According to r²SCAN, La4PTe2Se in P2/m has an electronic DOS in a window of about ±0.2 eV centered on the Fermi energy of 0.454 states/eV per atom, a G_Hill of 34.92 GPa, an E_VRH of 88.63 GPa, a Hill-averaged Poisson ratio of 0.269, a longitudinal sound velocity v_l (polycrystalline) of 4.243 km/s and a polycrystalline shear wave velocity of 2.385 km/s.
At the PET-OMat-S+D3(BJ) (machine-learned potential) level, C8H7BrO2 in P-1 (P = 4 GPa) shows a lowest optical phonon frequency at Γ (imaginary shown as negative) of 73.19 cm-1.
According to HSE06+D3, NbVO5 in P4/nmm has a calculated smallest valence-to-conduction band gap at the same k-point of 2.990 eV and a median of the energy distribution of optical transitions of 8.212 eV.
According to PBEsol, Ga6Ba5 in P-6m2 has a B_0 of 31 GPa.
At the HSE06 level, CsCl-type cobalt monosilicide shows an electronic DOS in a window of about ±0.2 eV centered on the Fermi energy of 0.096 states/eV per atom, a spin polarisation in the vicinity of the Fermi level of 47.05 % and a maximum local spin moment of 1.027 μ_B.
According to PET-OMat-S (machine-learned potential), Pb2CaNBi in P4/mmm has a formation energy from the elements of -0.1 eV/atom.
According to rev-vdW-DF2, TaTe2 in Fmm2 has a volume of 28 A^3/atom. When TaTe2 (C2/m) is measured, the volume is 26.32 Å³/atom (diffraction).
At the r²SCAN level, Cu2Pt2Zr3Hf5 in Cm shows a volume of 19 A^3/atom.